Within r²SCAN, Ni3CoPd2Ir2Si4 (space group Fmm2, no. 42) is found to have an atomic volume of 12 Å3/atom. Within r²SCAN, Fe2AgGa3 (space group P4/mmm) (spins alternating (110) planes) is found to have an atomic volume of 14 Å3/atom. Sc2Bi2Sb2Te9 (space group Cm) was studied in rev-vdW-DF2, where its atomic volume equals 33 Å3/atom. Within PBEsol+D3(BJ), GaHg2CsTe4 (space group I222, no. 23) (remark: doubtful: it relaxed to a cell whose proportions differ from the given one's by over 8%) is found to have an atomic volume of 33 Å3/atom. K2TeBr4I2 (space group C2/m, no. 12) (-3% biaxial strain in the (010) plane) was studied in HSE, where its atomic volume equals 38 Å3/atom. C30H32N2O2 (space group P-1, no. 2) (at 2 GPa) was studied in r²SCAN+D3(BJ), where its atomic volume equals 8 Å3/atom. As measured, C30H32N2O2 (P-1) at ambient pressure has a volume of 9.14 Å³/atom (293 K, diffraction). Within PET-OMAD-S (machine-learned potential), GaRhV6 (space group Pm-3, no. 200) (-0.75% biaxial strain in the (110) plane) is found to have an atomic volume of 13 Å3/atom. Within r²SCAN, In6WO12 (space group R-3) (+3.6% uniaxial strain along [0001]) is found to have an atomic volume of 13 Å3/atom. Experimentally, unstrained In6WO12 (R-3) has a volume of 12.19 Å³/atom (diffraction). Within GGA-PBEsol, GaNiSe2 (space group Amm2, no. 38) is found to have an atomic volume of 21 Å3/atom. Within GGA-PBEsol, Ni7CoB4 (space group Amm2, no. 38) is found to have an atomic volume of 8 Å3/atom. Within MACE-MPA-0 (machine-learned potential), Au2CdSiSe2Te2 (space group Fmm2) is found to have an atomic volume of 29 Å3/atom. MgFeMnV (space group P4/nmm, no. 129) was studied in r²SCAN+rVV10 (remark: doubtful), where its atomic volume equals 15 Å3/atom. Within AM05, Pb2Cu2YBa (space group P-3m1, no. 164) is found to have an atomic volume of 26 Å3/atom. Within HSE, HgCaSr4 (space group P4/mmm, no. 123) is found to have an atomic volume of 46 Å3/atom. lutetium polonide (space group Fm-3m, no. 225) was studied in vdW-DF, where its atomic volume equals 33 Å3/atom. As measured, it has a volume of 29.20 Å³/atom (diffraction). Within r²SCAN, Co2RhIrTa4 (space group Amm2, no. 38) is found to have an atomic volume of 15 Å3/atom.